compound; space group; case; expt.; functional; result
RuCo3NiSi10; No. 8; at p = 12 GPa; -; r²SCAN; "cell length a 12.38 angstrom; cell length b 3.694 angstrom; cell length c 9.180 angstrom; theoretical density 5.542 g/cc; average distance from each atom to its closest neighbor 2.262 angstrom"
SnGe5Si10; No. 1; ε_[010] = -2.4%, uniaxial; -; PBEsol; "cell length a 6.873 angstrom; cell length b 7.698 angstrom; cell length c 7.878 angstrom; theoretical density 3.699 g/cc; average distance from each atom to its closest neighbor 2.366 angstrom; minimum distance from Sn to its nearest neighbors 2.507 angstrom"
Bi3Sb2Te5; R-3m; at 1.5 GPa; -; PBEsol; "cell length a 4.721 angstrom; cell length c 46.88 angstrom; theoretical density 8.304 g/cc; average distance from each atom to its closest neighbor 3.133 angstrom; minimum distance from Sb to its nearest neighbors 3.100 angstrom; maximum first-shell bond length around antimony 3.126 angstrom"
Hf4Zr3Sn; No. 25; ε_[010] = -1%, uniaxial; -; PBEsol; "cell length a 3.205 angstrom; cell length b 9.966 angstrom; cell length c 5.428 angstrom; theoretical density 10.60 g/cc; average distance from each atom to its closest neighbor 3.064 angstrom; minimum distance from Hf to its nearest neighbors 3.035 angstrom"
BST50 (BaSrTi2O6); No. 123; biaxial ε_∥ = -1%, (110) plane; -; r²SCAN; "cell length a 3.948 angstrom; cell length c 7.830 angstrom; theoretical density 5.669 g/cc; average distance from each atom to its closest neighbor 2.116 angstrom; minimum distance from O to its nearest neighbors 1.923 angstrom; maximum first-shell bond length around oxygen 1.992 angstrom"
ThCr2Si2-type BaCo2As2; I4/mmm; spins alternating (001) planes; BaCo2As2 (ThCr2Si2-type body-centred tetragonal, I4/mmm): a = 3.957, c = 12.67 Å (diffraction); PBE; "cell length a 3.969 angstrom; cell length c 12.60 angstrom; theoretical density 6.775 g/cc; average distance from each atom to its closest neighbor 2.545 angstrom"
calcite-type strontium carbonate; No. 167; ε_[1-100] = +3%, uniaxial; unstrained SrCO3 (strontianite, Pnma): density = 3.7 g/cm³; r²SCAN; "cell length a 5.323 angstrom; cell length c 18.14 angstrom; theoretical density 3.380 g/cc; average distance from each atom to its closest neighbor 1.539 angstrom; minimum distance from C to its nearest neighbors 1.293 angstrom; maximum first-shell bond length around carbon 1.294 angstrom"
Ag3Zn3CdSn; No. 25; biaxial ε_∥ = +0.8%, (100) plane; -; PBEsol; "cell length a 3.057 angstrom; cell length b 8.569 angstrom; cell length c 5.457 angstrom; theoretical density 8.721 g/cc; average distance from each atom to its closest neighbor 2.737 angstrom; minimum distance from Sn to its nearest neighbors 3.022 angstrom"